double perovskite WCoBa2O6; PBE0; calculated bandgap 3.79 eV [experiment: optical gap 2.32 eV (powder, surface photovoltage at room temperature)]
double perovskite strontium aluminum niobate; r²SCAN+D3; formation energy per atom -3.35 eV per atom
cubanite (Fe2CuS3) (Pnma); r²SCANh; isotropic modulus of rigidity 24.9 GPa; orientation-averaged Young's modulus 66.6 GPa; ν_iso 0.339; elastic stiffness coefficient c11 107 GPa; elastic stiffness coefficient c12 43.7 GPa; elastic stiffness coefficient c13 48.0 GPa
Pb4FeSb6S14 (P21/c); r²SCAN+D4; lattice parameter a 4.058 angstrom; unit-cell parameter b 19.207 angstrom; unit-cell edge length c 15.644 angstrom; β angle 91.95 degrees
cubic cesium silver indium chloride; DFT (r2SCAN); V/N 29.1 Å^3/atom [experiment: volume 28.68 Å³/atom (213 K, diffraction)]
half-Heusler CdLiP; vdW-DF-cx; lattice parameter a 6.072 angstrom [experiment: a = 6.087 Å (experimental value quoted from Pearson's Handbook)]
chalcopyrite CuGaSe2 (I-42d); BLYP; lattice parameter a 5.797 angstrom; unit-cell edge length c 11.508 angstrom [experiment: a = 5.618, c = 11.01 Å (chalcopyrite, 298 K)]
zircon-type dysprosium vanadate; r²SCAN+D4; lattice parameter a 7.102 angstrom; unit-cell edge length c 6.260 angstrom [experiment: a = 7.145, c = 6.31 Å (zircon type)]
YIG garnet; HSEsol; calculated lowest direct bandgap 3.19 eV [experiment: band gap 3.0 eV]
galena (lead(II) sulfide); BLYP; ε∞ 14.1 [experiment: electronic permittivity 17.2 (NaCl type, 300 K)]
1T-TiSe2 (P-3m1); r²SCAN, Reuss's bound, as under hydrostatic pressure; B0 18 GPa
Rh3Hf (Pm-3m); PBE+D3; lattice parameter a 3.908 angstrom [experiment: a = 3.911 Å (Cu3Au type)]
CdSiP2 (I-42d); RPBE; longitudinal elastic wave velocity 5.63 km s⁻¹; shear sound velocity 3.18 km s⁻¹; Debye temperature 371 K [experiment: Debye temperature 282 K (chalcopyrite)]
half-Heusler BiPdGd; BLYP; elastic stiffness coefficient c33 98.9 GPa; elastic stiffness coefficient c44 29.5 GPa; elastic stiffness coefficient c66 29.5 GPa
tetraberyllium boride (P4/nmm); HSE06+D3; formation energy per atom -0.01 eV per atom [experiment: formation enthalpy -18.8 kcal/mol (298 K)]
Cu2Y (Imma); r²SCAN+rVV10; elastic stiffness coefficient c33 127 GPa; elastic stiffness coefficient c44 12.6 GPa; elastic stiffness coefficient c66 12.6 GPa